Relaxed structures from a DFT study of interstitial Ru in Dy2O3 (Ia-3)

They can include metastable forms and reference structures, such as a clean host or a free molecule. Learned potentials proposed many of the starting structures, and made any amorphous part.

A periodic cell (Dy32O48Ru, charge +6, atomic moments summing to 3.6 μB), relaxed in r2SCAN with forces of up to 0.22 eV/Å left:
81
Lattice="0 0 -10.5989 0 10.5989 0 10.5989 0 0" pbc="T T T"
O 3.811 1.383 -9.57
O 6.772 3.949 -9.627
O 1.507 6.661 -9.529
O 4.189 9.085 -9.275
O 8.794 9.145 -9.295
O 9.53 1.494 -9.24
O 1.069 3.785 -9.226
O 6.619 7.107 -9.154
O 6.636 1.115 -9.097
O 3.943 4.299 -9.144
O 1.352 9.62 -9.142
O 9.157 6.606 -8.804
Dy 5.247 2.676 -8.302
Dy 0.307 7.961 -8.231
Dy 2.984 0.043 -7.976
Dy 7.689 4.993 -7.974
Ru 7.96 7.944 -7.955
Dy 8.229 0.293 -7.939
Dy 2.335 5.244 -7.936
Dy 5.013 7.926 -7.681
Dy 0.072 2.61 -7.61
O 6.761 9.28 -7.107
O 1.375 0.988 -6.767
O 9.281 4.17 -6.815
O 3.969 6.267 -6.77
O 9.3 8.778 -6.757
O 4.249 1.502 -6.685
O 6.388 3.794 -6.672
O 7.128 6.74 -6.618
O 1.132 6.801 -6.638
O 3.811 9.225 -6.383
O 9.144 1.337 -6.284
O 1.507 3.904 -6.343
Dy 5.225 0.035 -5.268
Dy 2.646 2.301 -5.307
Dy 7.981 2.966 -5.253
Dy 5.277 5.205 -5.267
Dy 0.022 5.278 -5.295
Dy 0.045 0.032 -5.223
Dy 2.691 7.596 -5.247
Dy 7.94 8.217 -5.01
O 6.768 1.358 -4.31
O 3.832 3.914 -4.276
O 9.102 6.624 -4.184
O 1.518 9.212 -4.247
O 6.28 9.124 -3.961
O 1.039 1.467 -3.927
O 9.574 3.799 -3.919
O 4.314 6.754 -3.942
O 3.928 1.027 -3.827
O 6.688 4.236 -3.797
O 1.399 6.33 -3.811
O 9.239 9.514 -3.809
Dy 5.315 2.632 -2.993
Dy 0.058 7.923 -2.984
Dy 7.612 0.058 -2.687
Dy 2.999 5.293 -2.667
Dy 8.304 5.231 -2.626
Dy 2.318 10.592 -2.646
Dy 0.002 2.656 -2.319
Dy 5.259 7.963 -2.329
O 9.229 1.051 -1.516
O 1.389 4.261 -1.485
O 6.676 6.372 -1.503
O 3.919 9.556 -1.502
O 6.343 1.489 -1.393
O 4.278 3.82 -1.385
O 9.637 6.761 -1.352
O 1.004 9.131 -1.371
O 3.799 6.674 -1.066
O 6.815 9.262 -1.131
O 1.485 1.373 -1.037
O 9.147 3.93 -1.002
Dy 7.977 7.669 -0.304
Dy 7.935 2.322 -0.059
Dy 5.272 5.255 -0.09
Dy 2.628 8.29 -0.065
Dy 5.296 0.009 -0.019
Dy 0.042 0.081 -0.045
Dy 2.671 2.986 -0.005
Dy 0.091 5.252 -0.044

A periodic cell (Dy32O48Ru, charge +5, atomic moments summing to 2.8 μB), relaxed in r2SCAN with forces of up to 0.23 eV/Å left:
81
Lattice="0 0 -10.5989 0 10.5989 0 10.5989 0 0" pbc="T T T"
O 3.806 1.384 -9.562
O 6.764 3.952 -9.62
O 1.493 6.664 -9.525
O 4.185 9.087 -9.263
O 8.789 9.143 -9.29
O 9.525 1.493 -9.233
O 1.056 3.787 -9.22
O 6.634 1.116 -9.088
O 3.931 4.3 -9.133
O 6.608 7.107 -9.144
O 1.345 9.622 -9.134
O 9.144 6.607 -8.786
Dy 5.234 2.674 -8.298
Dy 0.298 7.965 -8.23
Dy 2.978 0.052 -7.968
Dy 7.668 5 -7.965
Dy 8.23 0.297 -7.932
Dy 2.321 5.245 -7.929
Ru 7.949 7.948 -7.949
Dy 5.001 7.93 -7.666
Dy 0.064 2.623 -7.599
O 6.753 9.289 -7.111
O 1.367 0.998 -6.764
O 9.263 4.181 -6.809
O 3.954 6.274 -6.763
O 9.289 8.788 -6.753
O 4.243 1.51 -6.677
O 6.372 3.804 -6.664
O 1.114 6.809 -6.634
O 7.108 6.753 -6.607
O 3.805 9.232 -6.372
O 9.133 1.345 -6.277
O 1.492 3.913 -6.335
Dy 5.211 0.049 -5.253
Dy 2.64 2.311 -5.295
Dy 0.017 5.28 -5.28
Dy 0.05 0.045 -5.212
Dy 7.968 2.977 -5.244
Dy 5.254 5.211 -5.248
Dy 2.674 7.599 -5.235
Dy 7.933 8.228 -5
O 6.763 1.366 -4.301
O 3.821 3.922 -4.267
O 9.089 6.633 -4.179
O 1.509 9.219 -4.244
O 6.276 9.131 -3.954
O 1.03 1.477 -3.922
O 9.562 3.806 -3.912
O 4.299 6.762 -3.932
O 3.923 1.03 -3.82
O 6.678 4.243 -3.787
O 1.385 6.335 -3.806
O 9.233 9.524 -3.805
Dy 5.296 2.639 -2.987
Dy 0.054 7.929 -2.976
Dy 7.599 0.063 -2.675
Dy 2.988 5.296 -2.658
Dy 2.311 0.001 -2.64
Dy 8.298 5.234 -2.622
Dy 0.002 2.658 -2.311
Dy 5.244 7.967 -2.322
O 9.219 1.054 -1.511
O 1.376 4.267 -1.478
O 6.664 6.372 -1.493
O 3.913 9.562 -1.492
O 6.335 1.491 -1.385
O 4.269 3.821 -1.376
O 1 9.133 -1.367
O 9.621 6.764 -1.344
O 3.79 6.677 -1.054
O 6.808 9.262 -1.118
O 1.478 1.376 -1.031
O 9.135 3.93 -0.997
Dy 7.964 7.668 -0.298
Dy 0.045 0.086 -0.051
Dy 7.929 2.32 -0.053
Dy 5.249 5.252 -0.087
Dy 2.625 8.297 -0.063
Dy 5.281 0.017 -0.018
Dy 2.659 2.987 -0.003
Dy 0.087 5.247 -0.045

A periodic cell (Dy32O48Ru, charge -1, atomic moments summing to 1 μB), relaxed in r2SCAN with forces of up to 0.37 eV/Å left:
81
Lattice="0 0 -10.5989 0 10.5989 0 10.5989 0 0" pbc="T T T"
Dy 10.576 0.001 -10.563
Dy 7.924 2.309 -10.559
Dy 2.643 2.996 -10.564
Dy 5.292 5.31 -10.563
Dy 10.597 5.301 -10.567
Dy 7.938 7.615 -10.574
Dy 2.625 8.283 -10.574
Dy 5.27 10.596 -10.558
O 3.766 1.361 -9.526
O 6.798 3.944 -9.533
O 1.492 6.662 -9.517
O 9.075 9.239 -9.519
O 9.53 1.501 -9.198
O 1.035 3.8 -9.201
O 6.343 6.816 -9.208
O 4.216 9.091 -9.205
O 6.66 1.017 -9.101
O 3.907 4.287 -9.108
O 9.239 6.368 -9.096
O 1.328 9.531 -9.092
Dy 5.288 2.649 -8.286
Dy 10.583 7.949 -8.258
Dy 8.249 0.022 -7.901
Dy 2.321 5.277 -7.901
Dy 7.63 5.352 -7.93
Dy 2.928 10.556 -7.922
Dy 10.576 2.654 -7.596
Dy 5.28 7.961 -7.587
O 1.292 1.024 -6.783
O 9.255 4.276 -6.786
O 3.9 6.385 -6.773
O 6.666 9.53 -6.773
O 4.033 1.326 -6.663
O 6.507 4.005 -6.67
O 1.03 6.802 -6.64
O 9.536 9.096 -6.639
O 9.116 1.368 -6.32
O 1.44 3.936 -6.317
O 6.782 6.726 -6.328
O 3.792 9.196 -6.321
Ru 5.244 2.693 -5.729
Dy 2.541 2.329 -5.277
Dy 7.983 2.96 -5.284
Dy 10.582 5.31 -5.269
Dy 5.251 5.366 -5.28
Dy 2.627 7.626 -5.268
Dy 7.936 8.289 -5.264
Dy 5.339 10.59 -5.288
Dy 10.568 10.588 -5.266
O 9.082 6.671 -4.223
O 1.478 9.231 -4.222
O 6.882 1.349 -4.091
O 3.721 3.942 -4.127
O 0.981 1.475 -3.876
O 9.569 3.817 -3.883
O 4.207 6.832 -3.879
O 6.352 9.083 -3.882
O 3.908 1.046 -3.755
O 6.656 4.265 -3.762
O 1.347 6.35 -3.764
O 9.222 9.541 -3.755
Dy 10.585 7.946 -2.957
Dy 5.295 2.643 -2.905
Dy 2.295 0.009 -2.625
Dy 2.965 5.317 -2.595
Dy 8.273 5.293 -2.626
Dy 7.613 10.574 -2.58
Dy 10.578 2.652 -2.262
Dy 5.28 7.957 -2.271
O 1.355 4.254 -1.457
O 6.663 6.353 -1.473
O 3.899 9.553 -1.465
O 9.215 1.046 -1.444
O 6.327 1.481 -1.298
O 4.243 3.82 -1.311
O 9.546 6.795 -1.343
O 1.02 9.104 -1.342
O 1.48 1.373 -1.008
O 9.087 3.93 -1.008
O 3.803 6.687 -0.995
O 6.756 9.213 -0.985

A periodic cell (Dy64O96Ru, charge +2), relaxed in r2SCAN:
161
Lattice="-10.5989 -10.5989 0 -10.5989 0 -10.5989 0 -10.5989 -10.5989" pbc="T T T"
O -12.185 -12.017 -19.996
O -14.697 -14.312 -19.779
O -17.259 -16.918 -19.706
Dy -13.558 -16.055 -18.551
Ru -13.249 -13.248 -18.548
Dy -12.939 -10.442 -18.545
Dy -16.055 -13.252 -18.239
Dy -10.584 -7.937 -18.198
O -14.48 -11.8 -17.484
O -17.279 -14.879 -17.382
O -9.238 -9.579 -17.39
O -16.954 -19.693 -17.276
O -14.839 -17.404 -17.267
O -11.801 -12.185 -17.317
O -14.312 -14.48 -17.1
O -19.71 -17.278 -16.941
O -12.083 -9.218 -16.917
Dy -13.233 -18.227 -15.877
Dy -15.902 -15.916 -15.895
Dy -18.56 -13.598 -15.884
Dy -10.596 -10.595 -15.88
Dy -7.954 -8.294 -15.906
Dy -13.252 -12.939 -15.742
O -14.414 -19.818 -14.859
O -17.377 -17.253 -14.887
O -9.113 -11.973 -14.863
O -14.407 -9.238 -14.878
O -12.096 -14.551 -14.824
O -11.636 -17.405 -14.52
O -16.918 -14.407 -14.537
O -14.879 -12.082 -14.517
O -9.588 -9.119 -14.543
O -11.642 -6.787 -14.518
O -14.524 -16.933 -14.412
O -19.818 -14.855 -14.41
O -9.221 -14.861 -14.391
O -11.968 -11.658 -14.392
O -6.687 -9.538 -14.408
Dy -15.905 -18.543 -13.597
Dy -10.578 -13.264 -13.57
Dy -18.203 -15.89 -13.253
Dy -8.298 -10.592 -13.253
Dy -2.993 -10.58 -13.272
Dy -12.9 -5.314 -13.26
Dy -12.906 -15.916 -13.224
Dy -13.598 -10.584 -13.237
Dy -10.592 -18.552 -12.9
Dy -15.905 -13.248 -12.893
Dy -5.321 -13.233 -12.927
Dy -10.606 -7.944 -12.904
O -11.974 -20.162 -12.084
O -9.212 -16.959 -12.089
O -14.526 -14.851 -12.099
O -17.278 -11.642 -12.087
O -6.678 -11.635 -12.106
O -11.977 -9.542 -12.103
O -9.244 -6.31 -12.078
O -11.637 -14.412 -11.962
O -20.178 -12.09 -11.96
O -9.56 -12.083 -11.978
O -14.855 -9.111 -11.978
O -4.263 -9.091 -11.977
O -6.36 -6.789 -11.986
O -11.618 -3.815 -11.979
O -17.403 -14.52 -11.655
O -3.802 -11.946 -11.673
O -9.109 -9.211 -11.66
O -12.084 -17.278 -11.638
O -6.786 -14.524 -11.634
O -14.402 -11.97 -11.648
O -12.09 -6.66 -11.619
Dy -13.245 -2.959 -10.755
Dy -10.596 -21.18 -10.601
Dy -7.945 -18.203 -10.591
Dy -15.899 -15.891 -10.603
Dy -10.595 -15.898 -10.591
Dy -13.245 -13.589 -10.595
Dy -18.536 -12.899 -10.613
Dy -7.973 -12.905 -10.617
Dy -15.892 -10.605 -10.592
Dy -10.606 -10.594 -10.599
Dy -5.316 -10.583 -10.615
Dy -13.249 -8.304 -10.605
Dy -2.665 -8.27 -10.62
Dy -7.954 -7.6 -10.606
Dy -10.581 -5.302 -10.602
O -9.099 -14.526 -9.552
O -12.097 -11.966 -9.555
O -17.387 -9.219 -9.555
O -6.807 -9.22 -9.562
O -14.415 -6.68 -9.58
O -3.814 -6.663 -9.561
O -9.093 -3.93 -9.539
O -6.374 -12.096 -9.252
O -9.543 -17.402 -9.221
O -14.855 -14.4 -9.231
O -16.948 -12.095 -9.228
O -11.646 -9.098 -9.226
O -1.06 -9.093 -9.229
O -9.564 -6.785 -9.225
O -11.967 -14.855 -9.101
O -9.235 -11.636 -9.113
O -14.528 -9.549 -9.102
O -3.952 -9.524 -9.101
O -6.679 -6.338 -9.114
O -9.218 -1.019 -9.115
O -12.017 -4.097 -9.013
Dy -10.602 -13.244 -8.29
Dy -15.913 -7.961 -8.298
Dy -5.318 -7.925 -8.292
Dy -10.442 -2.646 -8.258
Dy -7.628 -10.577 -7.964
Dy -2.99 -5.296 -7.952
Dy -8.304 -15.904 -7.948
Dy -18.193 -10.592 -7.95
Dy -12.908 -10.602 -7.945
Dy -8.27 -5.32 -7.934
Dy -10.58 -7.973 -7.606
Dy -5.296 -2.653 -7.609
O -14.531 -11.642 -6.797
O -9.22 -9.56 -6.784
O -11.946 -6.374 -6.797
O -1.371 -6.349 -6.796
O -6.664 -4.261 -6.785
O -9.549 -14.402 -6.67
O -11.642 -12.096 -6.667
O -6.335 -9.112 -6.673
O -4.253 -6.8 -6.672
O -9.524 -3.802 -6.646
O -6.806 -11.968 -6.359
O -12.085 -9.235 -6.337
O -9.092 -6.678 -6.336
O -3.802 -3.931 -6.343
O -6.8 -1.372 -6.346
Dy -10.605 -15.892 -5.306
Dy -13.253 -12.908 -5.303
Dy -15.903 -10.598 -5.307
Dy -10.599 -10.606 -5.295
Dy -5.317 -10.596 -5.296
Dy -7.945 -8.298 -5.292
Dy -2.649 -7.594 -5.293
Dy -10.583 -5.315 -5.283
Dy -5.292 -5.304 -5.299
Dy -7.925 -2.992 -5.281
O -9.095 -11.976 -4.243
O -6.79 -6.687 -4.238
O -1.497 -3.928 -4.25
O -9.538 -9.108 -3.912
O -6.338 -3.814 -3.92
O -4.262 -1.486 -3.936
O -11.971 -11.645 -3.798
O -6.654 -9.588 -3.82
O -3.922 -6.355 -3.795
Dy -10.593 -13.249 -3.005
Dy -5.292 -7.954 -2.994
Dy -8.294 -10.606 -2.645
Dy -7.601 -5.306 -2.645
O -3.931 -4.24 -1.506
O -6.31 -6.779 -1.355
O -9.12 -9.244 -1.011
Dy -5.302 -5.303 -0.018

A periodic cell (Dy64O96Ru, charge +4, atomic moments summing to 1.9 μB), relaxed in r2SCAN:
161
Lattice="-10.5989 -10.5989 0 -10.5989 0 -10.5989 0 -10.5989 -10.5989" pbc="T T T"
O -12.272 -12.03 -19.922
O -17.258 -16.903 -19.717
O -14.637 -14.218 -19.746
Dy -13.58 -16.161 -18.548
Ru -13.249 -13.249 -18.548
Dy -12.917 -10.336 -18.548
Dy -16.168 -13.304 -18.261
Dy -10.564 -7.923 -18.184
O -14.446 -11.897 -17.742
O -17.289 -14.92 -17.361
O -11.861 -12.28 -17.35
O -9.239 -9.595 -17.379
O -16.95 -19.687 -17.28
O -14.844 -17.41 -17.263
O -14.226 -14.467 -17.174
O -19.709 -17.285 -16.931
O -12.072 -9.224 -16.89
Dy -13.226 -18.244 -15.863
Dy -15.931 -15.96 -15.86
Dy -18.575 -13.611 -15.862
Dy -7.942 -8.3 -15.902
Dy -10.563 -10.566 -15.835
Dy -13.242 -12.965 -15.685
O -14.41 -19.822 -14.853
O -17.377 -17.264 -14.876
O -9.108 -11.969 -14.855
O -14.424 -9.243 -14.899
O -12.108 -14.553 -14.822
O -14.893 -12.09 -14.566
O -11.634 -17.393 -14.531
O -16.91 -14.423 -14.54
O -9.58 -9.119 -14.534
O -11.643 -6.79 -14.504
O -14.526 -16.945 -14.409
O -19.816 -14.857 -14.394
O -9.23 -14.862 -14.403
O -11.971 -11.67 -14.409
O -6.683 -9.542 -14.406
Dy -15.903 -18.56 -13.583
Dy -10.568 -13.268 -13.561
Dy -2.985 -10.579 -13.282
Dy -12.895 -5.323 -13.253
Dy -18.195 -15.894 -13.243
Dy -12.914 -15.918 -13.215
Dy -13.602 -10.576 -13.244
Dy -8.283 -10.594 -13.237
Dy -10.594 -18.536 -12.915
Dy -15.906 -13.253 -12.899
Dy -5.331 -13.229 -12.936
Dy -10.605 -7.957 -12.9
O -11.972 -20.152 -12.089
O -9.216 -16.955 -12.092
O -14.531 -14.849 -12.103
O -17.28 -11.641 -12.103
O -6.669 -11.636 -12.094
O -11.981 -9.548 -12.116
O -9.233 -6.319 -12.078
O -11.638 -14.412 -11.965
O -20.186 -12.074 -11.958
O -9.561 -12.085 -11.981
O -14.854 -9.108 -11.993
O -4.265 -9.105 -11.966
O -6.357 -6.795 -11.98
O -11.605 -3.809 -11.932
O -17.405 -14.517 -11.654
O -14.404 -11.968 -11.676
O -3.791 -11.944 -11.675
O -9.106 -9.215 -11.655
O -12.088 -17.275 -11.644
O -6.79 -14.529 -11.643
O -12.073 -6.655 -11.599
Dy -13.255 -2.933 -10.812
Dy -7.956 -18.197 -10.596
Dy -15.895 -15.889 -10.597
Dy -10.601 -15.894 -10.592
Dy -13.245 -13.583 -10.596
Dy -18.521 -12.887 -10.635
Dy -7.991 -12.917 -10.624
Dy -15.891 -10.603 -10.606
Dy -10.609 -10.601 -10.597
Dy -5.314 -10.585 -10.605
Dy -13.247 -8.316 -10.617
Dy -2.673 -8.253 -10.634
Dy -7.935 -7.618 -10.6
Dy -10.521 -5.34 -10.643
O -12.1 -11.966 -9.555
O -17.388 -9.213 -9.566
O -6.796 -9.232 -9.554
O -14.425 -6.674 -9.608
O -3.815 -6.66 -9.559
O -9.099 -14.531 -9.545
O -9.117 -3.914 -9.533
O -6.392 -12.123 -9.255
O -9.547 -17.409 -9.218
O -14.852 -14.399 -9.233
O -16.951 -12.09 -9.238
O -11.651 -9.099 -9.234
O -1.055 -9.087 -9.234
O -9.554 -6.784 -9.229
O -11.966 -14.854 -9.103
O -9.238 -11.639 -9.114
O -14.532 -9.543 -9.112
O -3.944 -9.507 -9.086
O -6.679 -6.34 -9.109
O -9.209 -0.978 -9.136
O -12.052 -4.001 -8.756
Dy -10.607 -13.246 -8.283
Dy -15.934 -7.975 -8.313
Dy -5.317 -7.912 -8.28
Dy -10.329 -2.595 -8.237
Dy -18.177 -10.581 -7.95
Dy -7.639 -10.575 -7.968
Dy -2.984 -5.293 -7.953
Dy -8.321 -15.916 -7.948
Dy -12.915 -10.606 -7.946
Dy -8.26 -5.323 -7.931
Dy -10.581 -7.987 -7.618
Dy -5.291 -2.653 -7.615
O -14.531 -11.644 -6.795
O -9.219 -9.559 -6.789
O -11.954 -6.391 -6.812
O -1.367 -6.356 -6.786
O -6.661 -4.259 -6.784
O -9.547 -14.407 -6.661
O -11.646 -12.098 -6.665
O -6.344 -9.115 -6.669
O -4.248 -6.8 -6.665
O -9.507 -3.775 -6.643
O -6.781 -11.985 -6.365
O -6.799 -1.368 -6.353
O -12.083 -9.239 -6.34
O -9.103 -6.666 -6.344
O -3.799 -3.932 -6.344
Dy -13.253 -12.914 -5.302
Dy -15.896 -10.603 -5.306
Dy -10.603 -10.609 -5.301
Dy -5.378 -10.559 -5.256
Dy -7.964 -8.28 -5.298
Dy -2.652 -7.583 -5.282
Dy -10.584 -5.313 -5.293
Dy -5.29 -5.297 -5.302
Dy -0.008 -5.295 -5.292
Dy -7.908 -2.982 -5.275
O -9.092 -11.981 -4.244
O -6.793 -6.683 -4.244
O -1.495 -3.931 -4.223
O -9.541 -9.104 -3.919
O -6.338 -3.814 -3.917
O -4.26 -1.486 -3.933
O -11.966 -11.649 -3.795
O -6.666 -9.579 -3.82
O -3.918 -6.351 -3.783
Dy -10.591 -13.244 -2.999
Dy -5.294 -7.941 -2.999
Dy -8.303 -10.603 -2.655
Dy -7.616 -5.304 -2.662
O -3.927 -4.229 -1.489
O -6.318 -6.78 -1.364
O -9.12 -9.233 -1.022
Dy -5.336 -5.332 -0.063
Dy -10.566 -10.537 -0.038

A periodic cell (Dy64O96Ru, atomic moments summing to 2 μB), relaxed in r2SCAN:
161
Lattice="-10.5989 -10.5989 0 -10.5989 0 -10.5989 0 -10.5989 -10.5989" pbc="T T T"
O -12.041 -11.97 -20.172
O -14.87 -14.455 -19.826
O -17.273 -16.945 -19.701
Dy -12.908 -10.511 -18.558
Dy -13.589 -15.987 -18.538
Ru -13.249 -13.249 -18.548
Dy -15.987 -13.239 -18.207
Dy -10.59 -7.936 -18.201
O -17.304 -14.867 -17.381
O -9.224 -9.552 -17.395
O -16.943 -19.704 -17.269
O -14.86 -17.421 -17.26
O -11.627 -12.043 -17.27
O -14.528 -11.625 -17.342
O -19.699 -17.27 -16.941
O -14.456 -14.527 -16.924
O -12.082 -9.194 -16.93
Dy -13.248 -18.219 -15.883
Dy -15.91 -15.905 -15.897
Dy -10.611 -15.886 -15.91
Dy -18.561 -13.596 -15.89
Dy -15.904 -10.597 -15.887
Dy -10.598 -10.588 -15.892
Dy -7.947 -8.294 -15.897
Dy -10.598 -5.3 -15.897
Dy -13.239 -12.908 -15.81
O -14.405 -19.83 -14.851
O -14.402 -9.224 -14.851
O -17.4 -17.276 -14.847
O -12.087 -14.527 -14.823
O -9.097 -11.971 -14.85
O -11.641 -17.389 -14.527
O -16.946 -14.402 -14.523
O -14.867 -12.082 -14.493
O -9.549 -9.098 -14.522
O -11.641 -6.798 -14.527
O -14.527 -16.948 -14.396
O -19.826 -14.856 -14.399
O -9.227 -14.856 -14.407
O -11.96 -11.637 -14.376
O -6.67 -9.559 -14.403
Dy -15.902 -18.552 -13.588
Dy -10.585 -13.25 -13.578
Dy -2.992 -10.597 -13.256
Dy -12.901 -5.308 -13.261
Dy -18.203 -15.9 -13.247
Dy -12.906 -15.9 -13.241
Dy -13.596 -10.591 -13.236
Dy -8.289 -10.596 -13.245
Dy -10.595 -18.544 -12.909
Dy -15.9 -13.251 -12.899
Dy -5.314 -13.247 -12.919
Dy -10.598 -7.951 -12.904
O -11.97 -20.148 -12.101
O -9.228 -16.938 -12.094
O -14.523 -14.852 -12.093
O -17.27 -11.641 -12.098
O -6.671 -11.641 -12.09
O -11.97 -9.554 -12.092
O -9.222 -6.351 -12.1
O -11.639 -14.399 -11.963
O -20.15 -12.095 -11.974
O -9.552 -12.092 -11.967
O -14.856 -9.1 -11.97
O -4.257 -9.108 -11.97
O -6.34 -6.795 -11.969
O -11.63 -3.816 -12.004
O -3.811 -11.97 -11.674
O -12.092 -17.267 -11.646
O -17.392 -14.528 -11.643
O -6.802 -14.527 -11.647
O -14.402 -11.969 -11.633
O -9.103 -9.229 -11.64
O -12.095 -6.675 -11.647
Dy -13.258 -2.99 -10.687
Dy -7.951 -18.203 -10.6
Dy -15.896 -15.896 -10.598
Dy -10.599 -15.896 -10.596
Dy -13.247 -13.588 -10.596
Dy -18.535 -12.901 -10.607
Dy -7.957 -12.906 -10.6
Dy -21.186 -10.592 -10.6
Dy -15.899 -10.598 -10.6
Dy -10.602 -10.599 -10.597
Dy -5.287 -10.611 -10.587
Dy -13.246 -8.299 -10.601
Dy -2.651 -8.278 -10.614
Dy -7.946 -7.61 -10.603
Dy -15.9 -5.311 -10.605
Dy -10.593 -5.301 -10.61
O -9.105 -14.522 -9.553
O -12.096 -11.971 -9.552
O -17.397 -9.227 -9.556
O -6.791 -9.228 -9.556
O -14.415 -6.705 -9.567
O -3.8 -6.663 -9.559
O -9.077 -3.938 -9.56
O -9.554 -17.392 -9.228
O -14.851 -14.401 -9.227
O -16.933 -12.095 -9.229
O -6.375 -12.087 -9.228
O -11.645 -9.105 -9.223
O -1.038 -9.076 -9.237
O -9.55 -6.803 -9.227
O -11.97 -4.273 -9.155
O -11.971 -14.851 -9.101
O -9.235 -11.639 -9.1
O -14.528 -9.564 -9.103
O -3.928 -9.523 -9.111
O -6.668 -6.347 -9.105
O -9.193 -1.031 -9.116
Dy -10.601 -13.247 -8.289
Dy -15.907 -7.962 -8.296
Dy -5.301 -7.942 -8.292
Dy -10.51 -2.66 -8.29
Dy -8.299 -15.9 -7.952
Dy -2.99 -5.297 -7.951
Dy -18.198 -10.597 -7.947
Dy -12.909 -10.601 -7.947
Dy -7.62 -10.584 -7.95
Dy -8.278 -5.314 -7.948
Dy -10.597 -7.956 -7.606
Dy -5.297 -2.651 -7.61
O -14.527 -11.646 -6.797
O -9.231 -9.551 -6.793
O -11.97 -6.375 -6.787
O -1.37 -6.334 -6.796
O -6.664 -4.259 -6.798
O -9.564 -14.403 -6.669
O -11.646 -12.096 -6.671
O -6.348 -9.096 -6.671
O -4.253 -6.793 -6.675
O -9.523 -3.811 -6.67
O -6.821 -11.961 -6.338
O -12.098 -9.235 -6.339
O -9.107 -6.671 -6.342
O -3.802 -3.928 -6.346
O -6.793 -1.376 -6.346
Dy -13.25 -12.909 -5.302
Dy -10.601 -10.602 -5.3
Dy -7.952 -8.288 -5.295
Dy -2.652 -7.599 -5.297
Dy -5.297 -5.299 -5.302
Dy -7.942 -2.993 -5.298
Dy -5.299 -0.002 -5.302
O -9.106 -11.97 -4.255
O -6.795 -6.669 -4.259
O -1.496 -3.929 -4.265
O -9.559 -9.103 -3.929
O -6.346 -3.806 -3.931
O -4.259 -1.499 -3.936
O -11.975 -11.645 -3.805
O -6.676 -9.548 -3.798
O -3.929 -6.344 -3.807
Dy -10.597 -13.246 -3
Dy -5.301 -7.947 -2.995
Dy -8.294 -10.598 -2.651
Dy -7.609 -5.303 -2.653
O -3.938 -4.261 -1.522
O -6.35 -6.8 -1.377
O -9.097 -9.221 -1.051
